Ca2SnTe3 [C2/m] by PET-OMAD-S (machine-learned potential) => volume 31.4 Å³/atom
InGaSSe [P3m1], +0.75% biaxial strain in the (0001) plane by r2SCAN+D3(BJ) => volume 25.6 Å³/atom
La2BiO2 [I4/mmm] by DFT (PBEsol) => volume 22.8 Å³/atom
HfGaSb [P4/nmm] by r2SCAN meta-GGA => volume 21.2 Å³/atom
calcium peroxide [Immm], at 10 GPa by PET-OMat-S (machine-learned potential) => volume 12.0 Å³/atom
Ag3Au2 [I4/mmm], at 3 GPa by PET-OMat-S (machine-learned potential) => volume 17.5 Å³/atom
RbF2 [I4/mmm], +1% uniaxial strain along [100] by DFT (PBEsol) => volume 18.6 Å³/atom
Ga3La2Ca [P4/mmm] by r2SCAN meta-GGA => volume 26.0 Å³/atom
černýite (CCdTS), at 6 GPa by r2SCAN meta-GGA => volume 19.8 Å³/atom
CuAgZr [P-6m2] by DFT-LDA => volume 15.8 Å³/atom
Bi2SnIn2 [C2/m], -1% biaxial strain in the (100) plane by r2SCAN meta-GGA => volume 29.4 Å³/atom
Al2In2N3Sb [Cm] by BEEF-vdW => volume 17.9 Å³/atom
In2PAs [Pmc21] by GFN1-xTB (tight binding) => volume 27.3 Å³/atom
B2NP [P3m1], +2% biaxial strain in the (10-10) plane by GFN1-xTB (tight binding) => volume 9.3 Å³/atom
LaCN2Cl [P21/m] by r2SCAN meta-GGA => volume 16.1 Å³/atom [experiment: volume 15.92 Å³/atom (diffraction)]
NbBSe [R-3m], -0.75% uniaxial strain along [1-100] by r2SCAN+D3(BJ) => volume 14.9 Å³/atom
Au3MgB [Pm-3m] by vdW-DF3-opt1 => volume 16.6 Å³/atom
AlHf2Zr3C2 [P3m1] by SevenNet-0 (machine-learned potential) => volume 18.1 Å³/atom
cubic perovskite cesium germanium tribromide by PET-OMAD-S (machine-learned potential) => volume 32.7 Å³/atom
AlZn3Pd4 [I4/mmm] by r2SCAN+SOC => volume 14.0 Å³/atom
Zn2Ag4Si2Se3S5 [P1] by PET-OMAD-S (machine-learned potential) => volume 21.4 Å³/atom
L10 PdMn [P4/mmm], -2.25% uniaxial strain along [110] by DFT-LDA => volume 13.4 Å³/atom [experiment: unstrained PdMn (P4/mmm): volume 14.84 Å³/atom (diffraction)]
PbCs2F6 [P-3m1], at 4.5 GPa by PET-MAD-S 1.6 (machine-learned potential) => volume 17.5 Å³/atom
AgLa5 [P4/mmm] by HSE12s => volume 35.9 Å³/atom
SnLa2Se4 [C2/m] by optB88-vdW => volume 33.5 Å³/atom
PtYAs [P63mc] by DFT (PBEsol) => volume 19.7 Å³/atom
ZnMoNb2 [P4/mmm], -0.75% uniaxial strain along [110] by HSE06 hybrid DFT => volume 16.3 Å³/atom
InAl2 [C2/m] by rMS-RPBEl => volume 19.7 Å³/atom
Hg4S2SeTe [I-4] by Stillinger-Weber (force field) => volume 27.8 Å³/atom
MoZrCN [P31m] by r2SCAN meta-GGA => volume 12.1 Å³/atom
GaNaRb2I4 [P2/m], at 1 GPa by r2SCAN+SOC => volume 39.9 Å³/atom
rock-salt lead(II) selenide [Fm-3m], -2.4% uniaxial strain along [111] by GFN1-xTB (tight binding) => volume 25.9 Å³/atom [experiment: unstrained PbSe (Fm-3m): volume 28.67 Å³/atom (298 K, diffraction)]